First-principles data

PBE+D3(BJ) gives Ga$_4$N$_3$P (P3m1, No. 156) a nearest-neighbor distance averaged over all atoms of 2.028 angstrom, a cell length a of 3.210 angstrom and an average of the 3 shortest interatomic distances from the Ga site of 2.028 angstrom.

MACE-MPA-0+D3(BJ) (machine-learned potential) predicts that ScAlO$_3$ (scandium orthoaluminate) (R32, No. 155) (-1.5% isotropic strain within the (11$\bar{2}$0) plane) has a strain energy of 5.170 meV per atom and a ⟨σ$_∥$⟩ (tension positive) of -5.567 GPa.

WC gives NiInSn (P3m1, No. 156) a D(E) averaged from about 0.2 eV below to about 0.2 eV above E$_F$ of 0.437 states/eV per atom and a mean Fermi velocity ⟨v$_F$⟩ of 7.049 10⁵ m/s.

r2SCAN meta-GGA gives Gd$_2$O$_3$ (gadolinium sesquioxide) (P$\bar{4}$m2, No. 115) (remark: doubtful: it includes the strain energy of another functional's geometry) an energy relative to the Ia$\bar{3}$ phase of 234.4 meV per atom.

DFT (PBE) predicts that MoIr (R$\bar{3}$m, No. 166) (+3% isotropic strain within the (0001) plane) has a D(E) averaged from about 0.2 eV below to about 0.2 eV above E$_F$ of 0.868 states/eV per atom, a mean Fermi velocity ⟨v$_F$⟩ of 5.904 10⁵ m/s, a strain energy of 48.73 meV per atom and a ⟨σ$_∥$⟩ (tension positive) of 16.45 GPa.

DFT (PBEsol) gives hcp Pb (P63/mmc) a cell length a of 3.440 angstrom, a lattice parameter c of 5.835 angstrom, a D$_{calc}$ of 11.51 g/cm³ and a nearest-neighbor distance averaged over all atoms of 3.440 angstrom. As measured, Pb (P63/mmc) has a = 3.48, c = 5.59 Å (diffraction). As measured, Pb (Fm-3m) has a density of 11.34 g/cm³ (at STP).

r2SCAN+D4 gives InSb (indium monoantimonide) (Immm, No. 71) (-1.5% equibiaxial strain in (100), other strain components zero) a D(E) averaged from about 0.2 eV below to about 0.2 eV above E$_F$ of 0.367 states/eV per atom and a mean Fermi velocity ⟨v$_F$⟩ of 13.66 10⁵ m/s.

SevenNet-l3i5 (machine-learned potential) predicts that Cu$_2$InAlSe$_4$ (I$\bar{4}$, No. 82) has a mean atomic volume of 23.7 Å³/atom.

DFT (PBE) predicts that In2ZnO4 (R3m) has a mean atomic volume of 13.6 Å³/atom.

r2SCAN+rVV10 gives Hf$_3$ZrO$_8$ (Pmm2, No. 25) (+3% isotropic strain within the (010) plane) a mean atomic volume of 11.4 Å³/atom.

WC gives Pb$_2$BiNbO$_6$ (P4/mmm, No. 123) a D(E) averaged from about 0.2 eV below to about 0.2 eV above E$_F$ of 0.190 states/eV per atom.

DFT (PBE) gives rock-salt silver monoiodide a mean atomic volume of 29.2 Å³/atom. When AgI (P6mm) is measured, the volume is 34.45 Å³/atom (diffraction).

DFT-LDA gives hexagonal close-packed lanthanum metal a mean atomic volume of 32.6 Å³/atom. Experiment gives La (Fm-3m) a volume of 37.13 Å³/atom (diffraction).

DFT (PBE) gives RhCu (Pm$\bar{3}$m, No. 221) a mean atomic volume of 13.2 Å³/atom.

DFT (PBE) predicts that Sc5InN6 (C2/m) (+0.8% biaxial strain in the (001) plane) has a cell length a of 16.81 angstrom, a lattice constant b of 3.250 angstrom, a lattice parameter c of 5.556 angstrom, a D$_{calc}$ of 4.920 g/cm³, a nearest-neighbor distance averaged over all atoms of 2.246 angstrom and a minimum first-shell distance around In of 2.327 angstrom.

GW (G₀W₀@PBE) predicts that Ga$_3$AlP$_2$As$_2$ (Pmm2, No. 25) has a calculated direct gap E$_g$,dir of 1.831 eV.